PBEsol run on Zn2ZrTiN4 (P2/m) finished: volume = 10.4 Å³ per atom
B1WC run on InPO4 (I-4) finished: volume = 17.7 Å³ per atom; vs observed: InPO4 (Cmcm): volume = 11.75 Å³/atom (diffraction)
HSE12s run on TaRhNiCu (I-4m2) finished: volume = 13.2 Å³ per atom
PBEsol+D3 run on MgS (P42/mnm), at 2 GPa finished: volume = 22.1 Å³ per atom; vs observed: MgS (Fm-3m) at ambient pressure: volume = 17.61 Å³/atom (diffraction)